DFT results

Task: estimate the Boltzmann equation in r2SCAN+U result for NiTeO3 (Pnma, #62) (remark: without scattering by spins).
Answer: lattice thermal conductivity anisotropy κ_max/κ_min at room temperature (r2SCAN+U, BTE) 1.10, minimum over directions of the lattice thermal conductivity κl at room temperature from Boltzmann transport using r2SCAN with a Hubbard U correction 4.38 W/mK and isotropically averaged lattice contribution to the thermal conductivity at room temperature (DFT+U, r2SCAN functional) 4.54 W/mK

Task: estimate the strained cells' stresses (r2SCAN) result for SnGeO4 (Cmmm, #65).
Answer: longitudinal elastic stiffness given to AMSET 387 GPa

Q: What does MPB, on r2SCAN+rVV10 with the gap of HSE06 give for Cu2CdSiTe2S2 (C2)?
A: The smallest centre-to-centre separation of a waveguide pair at λ = 1550 nm is 1277 nm.

Task: estimate the r²SCAN result for β-AlNaO2.
Answer: lattice thermal conductivity along the a axis at room temperature from the Boltzmann transport equation with r2SCAN 7.52 W/mK, component of the lattice thermal conductivity tensor along b at room temperature (DFT-r2SCAN, BTE) 10.76 W/mK, κL along c at room temperature (r2SCAN-BTE) 8.72 W/mK, κ-weighted median phonon MFP (r2SCAN, BTE, 300 K) 57.5 nm, direction-averaged phonon thermal conductivity of the isotopically pure crystal at room temperature from the Boltzmann transport equation with r2SCAN 9.02 W/mK and fractional four-phonon contribution to the inverse lifetime of heat-carrying phonons at room temperature from Boltzmann transport theory at the r2SCAN level 8.0 %

Task: estimate the r2SCAN+rVV10 result for Al2Ge2O7 (C2/c, #15).
Answer: shear modulus of elasticity 67 GPa and Young's modulus 170 GPa

Q: What does r2SCAN+rVV10 give for InSiP (Imm2, #44)?
A: The lattice thermal conductivity along the a axis at room temperature from the Boltzmann transport equation with r2SCAN is 37.03 W/mK, the component of the lattice thermal conductivity tensor along b at room temperature (DFT-r2SCAN, BTE) is 28.19 W/mK, the κL along c at room temperature (r2SCAN-BTE) is 29.59 W/mK, the κ-weighted median phonon MFP (r2SCAN, BTE, 300 K) is 449.1 nm, the direction-averaged phonon thermal conductivity of the isotopically pure crystal at room temperature from the Boltzmann transport equation with r2SCAN is 31.84 W/mK and the fractional four-phonon contribution to the inverse lifetime of heat-carrying phonons at room temperature from Boltzmann transport theory at the r2SCAN level is 11.9 %.

Q: What does r2SCAN+rVV10 give for β-RuP4 (P-1)?
A: The shear modulus of elasticity is 117 GPa and the Young's modulus is 283 GPa.

Q: What does GGA-PBEsol give for a (1 0 0)-oriented surface of Cr2ThSi2C (P4/mmm, #123)?
A: The E_surf is 2.26 J/m².

Q: What does r2SCANh give for BaSc2Se4O12 (P-1, #2)?
A: The optical dielectric constant is 3.20, the frequency of the softest optical mode at the Brillouin-zone center is 34 cm-1 and the highest Γ-point phonon frequency including LO–TO splitting is 906 cm-1.

Task: estimate the r2SCAN+U result for Ti3Ni34O40 (I4/mmm, #139).
Answer: bulk modulus B0 191 GPa

Q: What does r²SCAN give for TiMo2B2 (P4/mbm)?
A: The net spin moment is 0.00 μ_B/atom.

Q: What does r2SCAN+rVV10 with independent particles and HSE06's gap, at long wavelengths give for KCuZnTe2 (I-4m2)?
A: The Δn(ω→0) in the IPA is 0.015 and the independent-particle refractive index in the long-wavelength limit is 2.60.

Task: estimate the r²SCAN result for Cu2ZnSiS4 (Pmn21).
Answer: lattice thermal conductivity along the a axis at room temperature from the Boltzmann transport equation with r2SCAN 7.62 W/mK, component of the lattice thermal conductivity tensor along b at room temperature (DFT-r2SCAN, BTE) 6.52 W/mK, κL along c at room temperature (r2SCAN-BTE) 8.58 W/mK, κ-weighted median phonon MFP (r2SCAN, BTE, 300 K) 199.1 nm, direction-averaged phonon thermal conductivity of the isotopically pure crystal at room temperature from the Boltzmann transport equation with r2SCAN 7.63 W/mK and 4ph share of heat-carrying phonon scattering at room temperature in r2SCAN 13.5 %

Task: estimate the r2SCAN+rVV10 result for Sc3InS6 (R3).
Answer: electron density-of-states effective mass 2.62 m0, hole density-of-states effective mass 0.91 m0, closest approach in energy of the next band to the lowest conduction band in the vicinity of the CBM 0.52 eV, m*e along the lightest axis 0.77 m0, m*e along the heaviest axis 1.26 m0 and energy of the lowest opposite-spin conduction state above the conduction band minimum 0.00 eV

Task: estimate the HSE result for HoRhO3 (Pnma) (remark: 4f levels left out).
Answer: calculated direct gap Eg^dir 2.70 eV and calculated band gap in the presence of spin-orbit coupling 2.68 eV

Task: estimate the r2SCAN, with independent particles result for GaCo3Fe2 (P-3m1, #164).
Answer: imaginary refractive index k of the film at 365 nm 3.21 and film refractive index at 365 nm 2.29

Q: What does r2SCAN+rVV10 give for In3ScO6 (R3, #146)?
A: The splitting between the lowest and next conduction bands at the conduction band minimum is 2.88 eV, the smallest separation ΔE_min to the next band for near-edge hole states is 0.00 eV, the hole effective mass in the lightest direction is 2.79 m0, the maximum eigenvalue of the hole effective-mass tensor is 4.26 m0, the magnitude of the exchange splitting of the valence band edge is 0.00 eV and the separation ΔE between the top valence band and the next lower band at the hole band edge is 0.24 eV.

Task: estimate the Boltzmann equation in r2SCAN+U+rVV10 result for rock-salt CaO.
Answer: off-diagonal share of the phonon thermal conductivity at room temperature in an r2SCAN+U BTE calculation 0.49 %, minimum over directions of the lattice thermal conductivity κl at room temperature from Boltzmann transport using r2SCAN with a Hubbard U correction 31.83 W/mK, lattice thermal conductivity anisotropy κ_max/κ_min at room temperature (r2SCAN+U, BTE) 1.00, r2SCAN+U BTE mode-averaged phonon linewidth normalized by frequency at room temperature 1.35 % and orientation-averaged phonon thermal conductivity at room temperature calculated with vdW-corrected r²SCAN+U 31.83 W/mK
In the lab, CaO (Fm-3m) shows a thermal conductivity of 30 W/(m K) (300 K).

Q: What does r2SCAN+rVV10 give for Cd2AsI (I-42d, #122)?
A: The mean atomic volume is 33.3 A^3/atom.

Q: What does r2SCAN+rVV10 give for BiCs5O (Immm, #71)?
A: The enthalpy of formation is -0.81 eV/atom.

Q: What does r²SCAN give for C14 Co2Mg (P63/mmc, #194)?
A: The shear modulus of elasticity is 56 GPa and the Young's modulus is 146 GPa.

Q: What does r²SCAN give for Pd2BaS4 (P21/m, #11)?
A: The mean atomic volume is 22.5 A^3/atom.

Q: What does r²SCAN give for ErPO4 (I41/amd, #141)?
A: The ρ is 6.24 g/cc and the formation energy ΔEcp relative to the most competing phases is -183 meV/atom.

Q: What does r²SCAN give for a (4 1 1)-oriented surface of Pt8Ti (I4/mmm, #139)?
A: The E_surf is 2.00 J/m².

Task: estimate the r²SCAN result for PtRb2O2 (Immm, #71).
Answer: enthalpy of formation -1.15 eV/atom

Task: estimate the HSE result for La2Zr2O7 (Fd-3m).
Answer: κL along a at room temperature (HSE06, BTE) 2.10 W/mK, b-axis lattice thermal conductivity at room temperature (HSE06, phonon BTE) 2.10 W/mK, lattice thermal cond. κ_latt ∥ c (T = 300 K, HSE06, Boltzmann eq.) 2.10 W/mK, phonon MFP at 50% of cumulative κL at room temperature from the HSE06 Boltzmann transport equation 23.5 nm, directionally averaged lattice thermal conductivity κL of the isotopically pure crystal at room temperature from the HSE06 phonon BTE 2.10 W/mK and proportion of heat-carrying phonon scattering due to 4-phonon interactions at room temperature (Peierls-Boltzmann equation, HSE06 hybrid functional) 16.3 %
In the lab, La2Zr2O7 (Fd-3m) shows a thermal conductivity of 1.56 W/(m K) (pyrochlore) and a thermal conductivity of 1.6 W/(m K) (pyrochlore, approximate).

Task: estimate the an independent-particle absorption spectrum (r2SCAN, shifted to HSE06's gap) result for wurtzite InP.
Answer: calculated energy of the absorption threshold above the fundamental gap 0.08 eV, birefringence Δn at 589 nm 0.077 and refractive index n (λ = 589 nm) 3.30
As measured, InP (F-43m) has a refractive index of 3.22 (at 1239 nm).

Task: estimate the r²SCAN result for AlMn6Si (C2/m, #12).
Answer: shear modulus of elasticity 66 GPa and Young's modulus 161 GPa

Q: What does r²SCAN give for a (10-10)-oriented surface of GaTa3C2 (P63/mmc, #194)?
A: The E_surf is 2.13 J/m².

Task: estimate the r²SCAN result for a (10-10)-oriented surface of V2Ti3Ge3 (P63/mcm, #193).
Answer: E_surf 2.06 J/m²

Q: What does r²SCAN give for GaLiK2As2 (Cmce, #64)?
A: The ω_max(Γ) without LO-TO splitting is 354 cm-1, the Raman efficiency of the most intense line between 700 and 1400 cm⁻¹ is 0.0 10⁻⁹ per cm and steradian and the combined scattering efficiency of all Raman peaks from 700 to 1400 cm⁻¹ (longitudinal optical phonons omitted) is 0.0 10⁻⁹ per cm and steradian.

Task: estimate the r²SCAN result for ScPd (Pm-3m).
Answer: vF (rms) 7.29 10⁵ m/s, plasma energy along the a direction 6.82 eV, plasma frequency for light polarized along b 6.82 eV and c-axis plasma frequency 6.82 eV